First-principles data

According to r2SCAN meta-GGA, the (11-20) face of rhombohedral SrIn2SnO6 (R-3) (film 8.3 angstroms in thickness) has an electron affinity of 4.31 eV. At the r2SCAN meta-GGA level, orthorhombic Cu2Ga6As3PTe4 (Fmm2) shows a volume of 24.6 Å³ per atom. At the r2SCAN meta-GGA level, a neutral tellurium-site vacancy (next to 1 Ag and 3 Ga) in rhombohedral silver gallium telluride (R3m) (vs. pure elements, 28 atoms/cell) shows a formation energy of 2.74 eV. At the r2SCAN+rVV10 level, vanadium-site chromium (site 2 of 2) in hexagonal V4InC2As (P-6m2) (1 of 16 replaced) shows a substitution energy of 1.23 eV. According to rev-vdW-DF2, a neutral Zr vacancy in ZrSc3N4 (Pm-3m) (32-atom cell, from the pure elements) (remark: doubtful: it includes the strain energy of another functional's geometry) has a formation energy of 6.00 eV. In the lab, undoped In2S3 (I41/amd) shows a band gap of 2.12 eV (powder, optical characterisation). According to r2SCAN meta-GGA, indium-site iron in ε-indium(III) sulfide (1 of 16 replaced) (remark: doubtful: two programs disagree under PBEsol) has a computed widest gap near the Fermi level of 1.024 eV and a computed gap between filled and empty levels of 1.024 eV. At the PET-OMat-S (machine-learned potential) level, Cs3CrF6 (Fm-3m) shows a bulk modulus of 30 GPa. At the r2SCAN meta-GGA level, oxygen-site arsenic (2-fold site) in trigonal Ba5Cr5O14 (P-3m1) (1 of 14 replaced) (remark: not the ground state) shows a substitution energy of 4.71 eV. According to GGA-PBEsol, the (11-20) face of rhombohedral In4AlAs3Sb2 (R3m) (film 6.5 angstroms in thickness) has an ionization potential of 4.89 eV. At the GGA-PBEsol level, zinc-site cobalt in ilmenite-type zinc metasilicate (R-3) (1 of 8 replaced) shows a substitution energy of 1.98 eV. In experiments on undoped Cu2CdGeS4 (orthorhombic wurtzite-like, Pmn21), the band gap is 2.05 eV (quoted from earlier experiment). According to GGA-PBEsol, germanium-site gallium in wurtzstannite copper cadmium germanium sulfide (1 of 4 replaced) has a computed widest gap near the Fermi level of 0.526 eV and a computed gap between filled and empty levels of 0.000 eV. According to r2SCAN meta-GGA, the (001) surface of Sr2Pd2In3 (C2/m) (20.9 Å film) has a density of states within about 0.2 eV of the Fermi level of 0.487 states/eV per atom.